crystal & space group & system & expt. & theory & remark & result \\
\hline
Co2I3N5Ti10 & P-4m2 & - & - & PBEsol & the magnetic order is undecided & maximum local magnetic moment 1.52 μB; J_s 0.07 T; magnitude of the spin polarization at the Fermi level 28 %; min(E_non-FM) − E_FM -1 meV per magnetic atom \\
Al2MnSb2Te2Zn & R3m & - & - & r²SCAN+rVV10 & - & magnetization M 0.0 μ_B/atom \\
chromium(IV) oxide & Pbca & - & CrO2 (P42/mnm): saturation magnetisation 0.616 T (298 K) & r²SCAN+U & - & maximum local magnetic moment 1.89 μB; J_s 0.79 T; magnitude of the spin polarization at the Fermi level 100 %; min(E_non-FM) − E_FM 77 meV per magnetic atom \\
Sn4Si2TeSe2S5 & P1 & - & - & r²SCAN+rVV10 & - & formation energy per atom -0.5 eV per atom \\
sodium aluminum hexafluoride & R3 & - & Na3AlF6 (P21/c): highest zone-centre phonon 608 cm⁻¹ (powder, 295 K, ATR infrared) & r2SCAN & without LO-TO splitting & highest Γ-point phonon frequency 581 1/cm \\
Cu3Au-type InLa3 & - & - & - & r²SCAN+rVV10 & - & bulk modulus B_0 39 GPa \\
Ag2SiTe4Zn & I-42m & - & - & revTPSS & - & theoretical minimum direct energy gap 0.27 eV \\
AsI2La2 & R-3m & - & - & r²SCAN, with independent particles & - & imaginary part of the film's refractive index at 193 nm 1.84; n_film(193 nm) 2.28 \\
C7Nb10 & C2/m & - & - & r2SCAN & - & plasma energy ħω_p (r2SCAN) 2.33 eV; r2SCAN resistivity of a square wire of width 8 nm at 300 K 86.6 μΩ-cm; Ziman resistivity ρ_e-ph at T = 77 K (r²SCAN) 8.65 μΩ-cm; r2SCAN Drude scattering time τ at 300 K 12.6 fs; r2SCAN relative temperature coefficient of the electron-phonon resistivity, d(ln ρ)/dT, at 300 K 0.409 % per K; resistivity anisotropy ρ_max/ρ_min (r2SCAN) 1.38 \\
CuIrLiRhSn2Zr2 & R3m & temperature: 600, bands: hse06, carriers: holes, doping: 19 & - & AMSET without the carriers' screening of phonons (r²SCAN's bands fitted to HSE06's, with spin-orbit coupling) & - & AMSET thermopower at 600 K for 10¹⁹ cm⁻³ hole doping 596 uV/K; AMSET-calculated p-type power factor maximized over carrier concentration at 600 K 93.6 μW/(cm K²); maximum p-type power factor along the best axis at 600 K from AMSET 96.1 μW/(cm K²); AMSET p-type PF_best/PF_worst at 600 K and the optimal doping for the best axis 1.0; p-type zT_max at 600 K for an assumed κ_lat 2.39 \\
LiAlC & F-43m & - & - & TASK & - & theoretical offset of the lowest direct gap above the band gap from the TASK meta-GGA 2.73 eV \\
Dy2LiRh & Fm-3m & - & - & PBEsol & - & cell volume per atom 20 Å^3/atom \\